HSE06 run on tetragonal MgZnSe2 (space group P-4m2), +0.75% shear strain between [100] and [001] finished: calculated band gap = 2.90 eV
PBEsol run on tetragonal Mn3Co4Ge (space group I4/mmm) finished: energy of formation = -0.12 eV/atom
PBEsol run on triclinic Mg2ZnCd3Se4Te2 (space group P1) finished: calculated band gap = 1.08 eV
rMS-RPBEl run on hexagonal Zr6ZnP2 (space group P-62m) finished: density of states within about 0.2 eV of the Fermi level = 0.806 states/eV per atom
PET-OMAD-S (machine-learned potential) run on cubic MgScCu2 (space group Fm-3m) finished: bulk modulus = 83 GPa
revTPSS run on TaTi2SiC4 (space group P3m1), -1.6% uniaxial strain along [0001] finished: calculated band gap = 0.00 eV
WC run on monoclinic Hf4CO (space group P2/m) finished: density of states within about 0.2 eV of the Fermi level = 0.794 states/eV per atom
r2SCAN run on orthorhombic MgZnGeO4 (space group Imma) finished: static permittivity = 10.0
rVV10 run on CaLaCuGa (space group F-43m) finished: energy of formation = -0.36 eV/atom
N12 run on trigonal Ba2ZnF6 (space group P-3m1), -0.75% uniaxial strain along [0001] finished: calculated band gap = 6.50 eV
PET-OMAD-S+D3(BJ) (machine-learned potential) run on 1T-HfSe2, -0.8% uniaxial strain along [11-20] (remark: without LO-TO splitting) finished: top optical phonon = 225 cm-1
PBEsol run on RbNaPtF6 (space group P312) (remark: without LO-TO splitting) finished: top optical phonon = 578 cm-1
HSE06 run on orthorhombic Ti6Nb2VZn3 (space group Cmmm), -1.2% biaxial strain in the (001) plane finished: calculated band gap = 0.00 eV
WC run on orthorhombic CaMgAu2Al (space group F222) finished: density of states within about 0.4 eV of the Fermi level = 0.455 states/eV per atom
r²SCAN+rVV10 run on hexagonal WTe2 (space group P-6m2) finished: energy of formation = -0.07 eV/atom; vs measured: WTe2 (Pmn21): formation enthalpy = -38 kJ/mol (single crystal, 298.15 K, fluorine combustion calorimetry)
revTPSS run on tetragonal YSi2NbO8 (space group I-4m2) finished: calculated smallest direct gap = 2.864 eV
HSE06 run on tetragonal Mg2Zn3O5 (space group I-4m2), -1% biaxial strain in the (001) plane finished: calculated smallest direct gap = 3.113 eV; vs measured: Zn0.6Mg0.4O (alloy, wurtzite, P63mc): optical gap = 4.35 eV (film, 298 K, direct-gap plot, excitonic edge, barrier layer, optical transmittance)
r2SCAN run on monoclinic Cd2C3 (space group C2/m) finished: mean distance from the Cd site to its 6 nearest neighbours = 2.522 Å
PBEsol run on rhombohedral Hg7Se6Te (space group R3m) finished: lowest optical phonon at the zone centre (negative if imaginary) = 13.35 cm⁻¹
PBEsol run on Ga5N2As3 (space group Imm2), on the lattice of Ga5N2P3 finished: lowest optical phonon at the zone centre (negative if imaginary) = 43.83 cm⁻¹
PBEsol run on tetragonal KCoO2 (space group P4/nmm), +1% biaxial strain in the (001) plane (remark: not the ground state) finished: volume = 14.3 Å³/atom; vs measured: unstrained KCoO2 (P4/nmm): volume = 14.36 Å³/atom (diffraction)
r2SCAN run on tetragonal Y2NiGa (space group P4/mmm) finished: density of states within about 0.2 eV of the Fermi level = 0.533 states/eV per atom, Drude plasma energy (mean over directions) = 3.821 eV, Drude plasma energy (in the basal plane) = 4.277 eV, Drude plasma energy (along c) = 2.684 eV, resistivity times mean free path, ρλ (mean over directions) = 16.33 10⁻¹⁶ Ω m², resistivity times mean free path, ρλ (in the basal plane) = 13.58 10⁻¹⁶ Ω m²
PBEsol run on Ti5GaAl4 (space group P4/mmm) finished: energy of formation = -0.44 eV/atom
PET-MAD-S 1.6 (machine-learned potential) run on TaRuCu (space group I4mm) finished: lowest optical phonon at the zone centre (negative if imaginary) = 159.9 cm⁻¹